Calculated properties

crystal	symmetry	case	measured	method	remark	result
ZrTi$_{2}$Ir$_{2}$RhIn$_{3}$	Amm2, no. 38	-	-	PET-MAD-S 1.6 (machine-learned potential)	-	formation energy from the elements -0.62 eV per atom
CoNi	P$\bar{6}$m2, no. 187	-	CoNi (Fm-3m): ordered moment 1.8 μB (for Co, neutron diffraction)	GGA-PBEsol	-	average DOS within approximately ±0.2 eV of the Fermi level 1.000 states/eV per atom; mean Fermi speed 3.361 10⁵ m/s; electron spin polarization in an energy window around E$_{F}$ -69.67 %; maximum local spin moment 1.750 Bohr magnetons
RbSb	P2$_{1}$/c, no. 14	(010) surface, t$_{film}$ = 7.2 Å	-	WC	-	E$_{vac}$ − E$_{CBM}$ 2.15 eV
tetragonal TaCaNO₂	I4/mcm, tetragonal	-	-	r²SCAN	-	cell parameter a 5.457 Å; c 8.154 Å
double perovskite Sr$_{2}$NiWO$_{6}$	I4/m, no. 87	-	a = 5.541, c = 7.926 Å (1.5 K, neutron powder diffraction)	r²SCAN	-	cell parameter a 5.555 Å; c 7.956 Å
K₂RuF₂Cl₄	C2/m, #12	Cs-on-K substitution (Cs(K)), 1 in 8	-	HSE12	doubtful	calculated max. energy gap near E$_{F}$ 2.861 eV
CaMgVO4F	C2/c	Ag substituting for Ca, 1 in 4	-	GGA-PBEsol	-	net spin magnetic moment per cell 1 Bohr magnetons; maximum local spin moment 0.444 Bohr magnetons
Ca$_{5}$InSi$_{2}$	Fmmm, no. 69	v$_{\mathrm{Ca}}$[0] (14-fold site), supercell size: 32 atoms, reference: pure elements	-	r²SCAN	-	energy of formation 1.95 eV
Sr2MnNi3Ge4	C222	Fe substituting for Ni (5-fold site), 1 in 9	-	GGA-PBEsol	doubtful: it relaxed to a cell whose proportions differ from the given one's by over 8%	average DOS within approximately ±0.4 eV of the Fermi level 0.669 states/eV per atom; electron spin polarization in an energy window around E$_{F}$ -5.95 %; net spin magnetic moment per cell 9.498 Bohr magnetons; maximum local spin moment 2.837 Bohr magnetons
In$_{6}$N$_{2}$P$_{3}$Sb	Pm, no. 6	Ge$_{\mathrm{P}}$ (site 3 of 3), site fraction 1/6	-	HSE	-	average DOS within approximately ±0.4 eV of the Fermi level 0.109 states/eV per atom
Y2GaTe	Cmcm	(001) surface, 10.3 Å film	-	GGA-PBEsol	-	average DOS within approximately ±0.2 eV of the Fermi level 0.710 states/eV per atom
NiV$_{2}$F$_{12}$	P$\bar{1}$, no. 2	Va$_{\mathrm{V}}$[0], supercell size: 45 atoms	-	r²SCAN	-	maximum local spin moment 2.060 Bohr magnetons
Ca$_{2}$Nb$_{3}$O$_{8}$	C2/m, no. 12	Bi$_{\mathrm{Nb}}$ (site 2 of 2), site fraction 1/6	-	r²SCAN	-	cell parameter a 11.46 Å; b 6.465 Å; c 5.223 Å; ⟨d$_{NN}$⟩ (dopant site, 6-fold coordination) 2.309 Å; relative change in mean atomic volume 4.761 %
MgMnHfSe4	Imma	Bi substituting for Mn, 1 in 4	-	MGGAC	doubtful: the moment doesn't fit the electron count, so bands are partly filled on this k-mesh	net spin magnetic moment per cell 5.346 Bohr magnetons; maximum local spin moment 4.491 Bohr magnetons
RuO2	P42/mnm	N substituting for O, 1 in 16	-	GGA-PBEsol	-	substitution energy E$_{sub}$ 2.26 eV
Hf$_{3}$VC$_{4}$	Pm$\bar{3}$m, no. 221	Va$_{\mathrm{Hf}}$[0], supercell size: 32 atoms	-	r2SCAN+SOC	-	average DOS within approximately ±0.4 eV of the Fermi level 0.203 states/eV per atom
Be$_{3}$HgS$_{4}$	P$\bar{4}$3m, no. 215	-	-	PBEsol+D3(BJ)	-	calculated band gap 2.37 eV
SrCoAsO$_{6}$	P312, no. 149	-	-	GGA-PBEsol	-	wavenumber of the lowest-lying optical phonon at the Brillouin zone centre (negative if imaginary) 122.8 1/cm
Ti6C2O	P42/mnm	-	-	MACE-MPA-0 (machine-learned potential)	-	wavenumber of the lowest-lying optical phonon at the Brillouin zone centre (negative if imaginary) 96.23 1/cm
NbV$_{5}$IrAu	Pmm2, no. 25	-	-	GGA-PBEsol	-	atomic volume 14.2 Å³ per atom
Hf$_{3}$MnN	Cmcm, no. 63	-	-	GGA-PBEsol	-	bulk modulus K 187 GPa
Sn3Te	P4/mmm	I substituting for Te, 1 in 8	-	r²SCAN	-	cell parameter a 4.404 Å; c 6.261 Å; ⟨d$_{NN}$⟩ (dopant site, 6-fold coordination) 3.230 Å; relative change in mean atomic volume 1.213 %
HfGe2	Cmcm	(110) surface, 7.3 Å film	bulk HfGe2 (Cmcm): band gap 0 eV (a metal, no gap)	HSE	-	calculated band gap 0.00 eV
Ti$_{6}$CuAl	P$\bar{6}$m2, no. 187	v$_{\mathrm{Ti}}$[0] (site 2 of 2), supercell size: 24 atoms	-	HSEsol	-	average DOS within approximately ±0.4 eV of the Fermi level 0.832 states/eV per atom
Co$_{4}$InSe$_{8}$	F$\bar{4}$3m, no. 216	Sn$_{\mathrm{In}}$, site fraction 1/4	-	r²SCAN	-	substitution energy E$_{sub}$ 0.35 eV
Co$_{3}$Cu$_{4}$	R3m, no. 160	(11$\bar{2}$0) surface, t$_{film}$ = 6.2 Å	-	r²SCAN	-	total magnetic moment per atom 0.82 μ_B/atom
Pd2Ga2Al	-	(10-10) film, about 11 Å thick (on the ordered crystal's own axes), with Zn for the outermost Ga	-	r²SCAN	-	workfunction 4.42 eV
LaYPd$_{6}$	P4/mmm, no. 123	Y$_{\mathrm{Pd}}$[0] (next to 8 Pd and 4 Y), supercell size: 32 atoms	-	GGA-PBEsol	-	average DOS within approximately ±0.4 eV of the Fermi level 0.230 states/eV per atom
SrAg$_{2}$Si$_{2}$	I4/mmm, no. 139	Cu$_{\mathrm{Ag}}$, 10% Cu substitution	-	GGA-PBEsol	-	average DOS within approximately ±0.4 eV of the Fermi level 0.305 states/eV per atom
Hf$_{2}$CoNi$_{6}$	-	slab cut parallel to the (001) plane, ca. 12 Å thick, in the ordered crystal's own setting, outermost Ni sites occupied by Pd	-	GGA-PBEsol	-	total magnetic moment per atom 0.12 μ_B/atom
RuPt$_{5}$Pd$_{4}$	P4/mmm, no. 123	(101) surface, t$_{film}$ = 10.8 Å	-	GGA-PBEsol	-	calculated band gap 0.00 eV
Y$_{2}$Ni$_{2}$Sn	Immm, no. 71	(010) surface, t$_{film}$ = 5.6 Å	-	HSE	-	workfunction 3.56 eV